Simulation summary

r2SCAN+D3(BJ) run on C16H6S6 (C2/c), at 1.5 GPa finished: lowest zone-center optical phonon frequency (negative if imaginary) = 41.42 cm^-1
optB86b-vdW run on MgZrIrIn (F-43m) finished: B_0 = 137 GPa
HSE run on MgK2SiTeSe3 (Cm), on the lattice of MgTl2SiTeSe3 finished: electron band mass = 0.45 m_e
GGA-PBEsol run on CdMnSSe (Pmm2), spins ferromagnetic finished: a-axis length = 4.141 Å, b = 4.144 Å, c-axis lattice parameter = 11.45 Å, density = 4.706 g/cm^3, average nearest-neighbor distance = 2.492 Å
CHGNet 0.3.0 (machine-learned potential) run on CoIn2PbO6 (R3) finished: C44 = 35.27 GPa, Poisson's ratio ν_H in the Hill approximation = 0.343, longitudinal sound velocity v_l (polycrystalline) = 4.584 km/s, transverse elastic wave velocity in the polycrystal = 2.239 km/s, θ_D from elastic constants = 317.8 K
DSH run on YCl3 (Pmmn) finished: calculated lowest direct band-gap energy E_dir = 6.896 eV, median of the energy distribution of optical transitions = 12.43 eV
r2SCAN-L run on InAl5P3Sb3 (P3m1) finished: E_f = -0.36 eV per atom
r2SCAN+D3(BJ) run on HfZrI4Cl2 (C2) finished: a-axis length = 7.284 Å, b = 12.40 Å, c-axis lattice parameter = 6.285 Å, density = 4.963 g/cm^3, average nearest-neighbor distance = 2.705 Å, angle β between the conventional lattice vectors a and c = 90.27 deg
GGA-PBEsol run on SnPtS2Te2 (Imm2), -1% uniaxial strain along [010] finished: near-Fermi-level density of states (DOS, window half-width ≈ 0.4 eV) = 0.279 states/eV per atom, elastic strain energy = 0.345 meV atom⁻¹, applied uniaxial stress (σ > 0 for tension) = -0.411 GPa
rVV10 run on monoclinic benzene (C6H6), at 1 GPa finished: atomic volume = 8.5 Å^3/atom; vs experiment: C6H6 (P21/c) at ambient pressure: volume = 8.58 Å³/atom (296 K, diffraction)
GGA-PBEsol run on MnFe3Si4 (R3), +0.8% biaxial strain in the (0001) plane (remark: doubtful: the smearing may have much effect on the result) finished: maximum local spin moment = 0.534 μ_B
RS-DDH run on C13H10N4Se5 (C2) finished: calculated bandgap energy = 1.71 eV
HSE06+D3(BJ) run on metacinnabar (HgS) finished: calculated lowest direct band-gap energy E_dir = 0.469 eV, energy relative to the P3221 phase = 5.44 meV atom⁻¹; vs experiment: HgS (F-43m): optical gap = 0.54 eV (film, absorption edge from transmission and reflection)
GGA-PBEsol run on Sn2Cd3Se3Te2 (R3m) finished: atomic volume = 33.7 Å^3/atom
rVV10+SOC run on SO4 (C2/c) finished: maximum local spin moment = 0.438 μ_B, max. abs. orbital moment on a single atom = 0.003 μ_B
GGA-PBEsol run on FeCoPtNi (Pmmm), -1% biaxial strain in the (001) plane finished: maximum first-shell bond length around iron = 2.579 Å, ε_zz (z normal to the (001) plane) = 1.022 %
GGA-PBEsol run on AlGaN2 (P3m1), +2.4% uniaxial strain along [11-20], other dimensions held finished: electron band mass = 0.22 m_e
HSE12s run on SrMgAg2Au3 (C2) finished: atomic volume = 20.8 Å^3/atom
Stillinger-Weber (force field) run on Hg3SeTe2 (Cc) finished: atomic volume = 31.7 Å^3/atom
PET-OMAD-S (machine-learned potential) run on SrMgSn2Se4 (Cmmm), +1.5% biaxial strain in the (100) plane finished: atomic volume = 26.0 Å^3/atom
BLYP run on Cr4Zn2CS (P-3m1) (remark: not the ground state; doubtful: it includes the strain energy of another functional's geometry) finished: E_f = 0.13 eV per atom
TPSS run on In2Al5P4As3 (R3m) finished: calculated bandgap energy = 0.80 eV
r²SCAN run on Ti5IrGa2 (I4/mmm) finished: near-Fermi-level density of states (DOS, window half-width ≈ 0.2 eV) = 0.622 states/eV per atom, Voigt–Reuss–Hill shear modulus = 69.39 GPa, Young's modulus (Voigt–Reuss–Hill average) = 180.5 GPa, C11 = 254.0 GPa, C12 = 97.96 GPa, C13 = 118.2 GPa
r²SCAN run on Nb5Si3 (I4/mcm), +3% uniaxial strain along [100], other dimensions held finished: near-Fermi-level density of states (DOS, window half-width ≈ 0.4 eV) = 0.410 states/eV per atom, elastic strain energy = 16.97 meV atom⁻¹, applied uniaxial stress (σ > 0 for tension) = 10.83 GPa